{"compound": "Fe2Co", "space_group": "P-3m1", "system": "+2.4% biaxial strain in the (0001) plane", "method": "HSE06", "net magnetization [Bohr magnetons per atom]": 2.56}
{"compound": "HgFeRh4Al2", "space_group": "P4/mmm", "method": "optB88-vdW", "net magnetization [Bohr magnetons per atom]": 0.55}
{"compound": "Pt4AsN7", "space_group": "R3, no. 146", "method": "HSE06", "calculated band gap [eV]": 0.88}
{"compound": "CoFe2Si (cobalt iron silicide)", "space_group": "Fm-3m, no. 225", "method": "LDA", "net magnetization [Bohr magnetons per atom]": 0.98, "experiment": "saturation moment per atom = 1.3 μB (polycrystal, 1.8 K, SQUID saturation magnetization)"}
{"compound": "Al4ZrGeO10", "space_group": "Amm2, no. 38", "method": "AM05", "remark": "doubtful", "harmonic average of the effective mass of holes over crystal directions [mₑ]": 1.364}
{"compound": "ZrSeS", "space_group": "P-4m2, no. 115", "system": "uniaxially strained by +0.5% along [100]", "method": "PET-MAD-S 1.6 (machine-learned potential)", "volume per atom [Å^3/atom]": 25.3}
{"compound": "In2Te3", "space_group": "Fdd2", "method": "MS0", "remark": "doubtful: it includes the strain energy of another functional's geometry", "formation enthalpy [eV atom⁻¹]": -0.16, "experiment": "In2Te3 (F-43m): formation enthalpy = -47.4 kcal/mol (298 K, combustion calorimetry)"}
{"compound": "Zr4NiPd3Sb4 (zirconium nickel palladium antimonide)", "space_group": "Fmm2, no. 42", "method": "rev-vdW-DF2", "volume per atom [Å^3/atom]": 22.1}
{"compound": "HfGeN2O", "space_group": "Cc, no. 9", "method": "mBJ", "harmonic average of the effective mass of holes over crystal directions [mₑ]": 3.464}
{"compound": "RaMgAsH", "space_group": "P3m1, no. 156", "method": "PET-MAD-S 1.6 (machine-learned potential)", "volume per atom [Å^3/atom]": 24.5}
{"compound": "WTiS2Se2", "space_group": "P-6m2, no. 187", "system": "-1.2% (0001) biaxial strain", "method": "r²SCAN+D3(BJ)", "remark": "doubtful: the average over energy may be far from the value at the Fermi level itself, and can even change the other way", "DOS near E_F (about ±0.2 eV) [states/eV per atom]": 0.366}
{"compound": "BeSiN2", "space_group": "P3m1, no. 156", "method": "r²SCAN", "volume per atom [Å^3/atom]": 8.4, "experiment": "BeSiN2 (Pna21): volume = 8.36 Å³/atom (diffraction)"}
{"compound": "TiNiCu4Al2", "space_group": "Pmmm", "system": "+1% biaxial strain in the (010) plane", "method": "HSEsol", "calculated band gap [eV]": 0.00}
{"compound": "intermetallic MnPtPd2", "space_group": "P4/mmm, no. 123", "method": "PBEsol+SOC", "net magnetization [Bohr magnetons per atom]": 1.02}
{"compound": "LaMoN3 (lanthanum molybdenum nitride)", "space_group": "P21/m, no. 11", "system": "+2% (001) biaxial strain", "method": "GAM", "conduction-band effective mass [mₑ]": 1.58}
{"compound": "ordered W0.75Mo0.25O3", "space_group": "Cm, no. 8", "method": "LDA", "remark": "doubtful", "harmonic average of the effective mass of holes over crystal directions [mₑ]": 1.596}
{"compound": "ordered VMn2Ge0.5Si0.5", "space_group": "I4mm, no. 107", "method": "PBEsol", "net magnetization [Bohr magnetons per atom]": 0.20}
{"compound": "intermetallic Ta3Pt3Cu4", "space_group": "P3m1, no. 156", "system": "keeping the Ta3Co3Cu4 lattice", "method": "r²SCAN", "mean nearest-neighbour (NN) spacing [Å]": 2.638, "⟨d_NN⟩ (Pt site, 12-fold coordination) [Å]": 2.703}
{"compound": "intermetallic Mg2Sc2Hf", "space_group": "I4/mmm, no. 139", "method": "LDA", "remark": "doubtful: it includes the strain energy of another functional's geometry", "formation enthalpy [eV atom⁻¹]": -0.02}
{"compound": "Co2AlSn", "space_group": "I4/mmm", "method": "SCAN+rVV10", "DOS near E_F (about ±0.4 eV) [states/eV per atom]": 0.300, "spin polarization near the Fermi level [%]": 15.82, "highest spin moment of any atom [μ_B]": 0.859}
{"compound": "Pb2HgSSe2", "space_group": "Cmc21, no. 36", "method": "r²SCAN", "conduction-band effective mass [mₑ]": 0.23}
{"compound": "C2H2N6O4", "space_group": "P21/c, no. 14", "system": "P = 2 GPa", "method": "r²SCAN+D3(BJ)", "longest C–X distance (X = first-shell neighbor) [Å]": 1.436, "change in cell volume [%]": -9.060}
{"compound": "Ti3GeN2", "space_group": "P63/mmc, no. 194", "method": "r²SCAN", "formation enthalpy [eV atom⁻¹]": -1.53}
{"compound": "GaSb (gallium antimonide)", "space_group": "Pa-3, no. 205", "system": "-1.6% (111) biaxial strain", "method": "PBEsol", "volume per atom [Å^3/atom]": 25.5}
{"compound": "IrCoSi (iridium cobalt silicide)", "space_group": "P4/nmm, no. 129", "method": "r²SCAN", "bulk modulus [GPa]": 274}
{"compound": "herzenbergite (SnS)", "method": "LDA", "calculated E_g^dir [eV]": 1.130, "experiment": "smallest direct gap = 1.28 eV (orthorhombic puckered-layer (Pmcn), 300 K, polarized reflection/transmission)"}
{"compound": "CuTiNS", "space_group": "R-3m, no. 166", "method": "r²SCAN", "volume per atom [Å^3/atom]": 12.8}
{"compound": "C10H9N3", "space_group": "P-1, no. 2", "system": "P = 1.5 GPa", "method": "r²SCAN+D3(BJ)", "remark": "doubtful", "conduction-band effective mass [mₑ]": 7.11}
{"compound": "MnFeGe (manganese iron germanide)", "space_group": "Pmmn, no. 59", "system": "+2.4% (001) biaxial strain", "method": "LDA", "volume per atom [Å^3/atom]": 12.4}
{"compound": "MnS (manganese sulfide)", "space_group": "P42/mnm, no. 136", "method": "r²SCAN", "net magnetization [Bohr magnetons per atom]": 0.00}
{"compound": "UGeS", "space_group": "P4/nmm, no. 129", "method": "MACE-MPA-0 (machine-learned potential)", "formation enthalpy [eV atom⁻¹]": -0.97}
{"compound": "ordered Ba0.25Sr0.75O2", "space_group": "Fmmm, no. 69", "system": "uniaxially strained by -3% along [001]", "method": "G0W0+BSE", "electron–hole binding energy of the lowest direct excitonic state [eV]": 1.954, "BSE refractive index at 589 nm": 1.718}